Calculated properties

r2SCAN run on monoclinic BiZrSr2O6 [P2_1/c], [010] axis strained uniaxially by -0.75% finished: atomic volume = 14.7 Å³ per atom
r2SCAN run on monoclinic RuV10 [C2/m] finished: atomic volume = 13.2 Å³ per atom
PBEsol run on rhombohedral Sb2Te3 [R-3c], [1-100] axis strained uniaxially by +2% finished: atomic volume = 34.7 Å³ per atom [expt.: unstrained Sb2Te3 (R-3m): volume 31.97 Å³/atom (302 K, diffraction)]
r2SCAN+rVV10 run on C2N2Se [Cmce], at 4 GPa finished: atomic volume = 16.5 Å³ per atom [expt.: C2N2Se (Pbca) at ambient pressure: volume 20.38 Å³/atom (diffraction)]
PBEsol run on Ag2Cu4Ni3Sn3 [P3m1] finished: atomic volume = 14.3 Å³ per atom
PBEsol run on orthorhombic Ag2Se3 [Immm] finished: atomic volume = 21.8 Å³ per atom
PBEsol run on monoclinic NbRb2Br6 [C2/m] finished: atomic volume = 31.6 Å³ per atom
PET-OMat-S (machine-learned potential) run on monoclinic Hg4S3Te [Pm] finished: atomic volume = 29.4 Å³ per atom
PBEsol run on MnCoP2 [P4/mmm], at 6 GPa finished: atomic volume = 10.2 Å³ per atom
HISS run on TiRu4Ge3 [I4/mmm] finished: atomic volume = 13.3 Å³ per atom
LDA run on cubic Cs2SiF6 [Fm-3m] finished: atomic volume = 17.5 Å³ per atom [expt.: volume 19.52 Å³/atom (diffraction)]
WC run on tetragonal NaClF [I4/mmm] finished: atomic volume = 16.9 Å³ per atom
GFN1-xTB (tight binding) run on GaAl5P4As2 [Cm], +2% biaxial strain in the (001) plane finished: atomic volume = 22.1 Å³ per atom
HISS run on Hf4TaN4 [I4/m] finished: atomic volume = 12.4 Å³ per atom
vdW-DF-cx run on tetragonal Zn2SiS4 [I-42d] finished: atomic volume = 19.6 Å³ per atom
r2SCAN run on orthorhombic CoW2 [Cmcm] finished: atomic volume = 14.0 Å³ per atom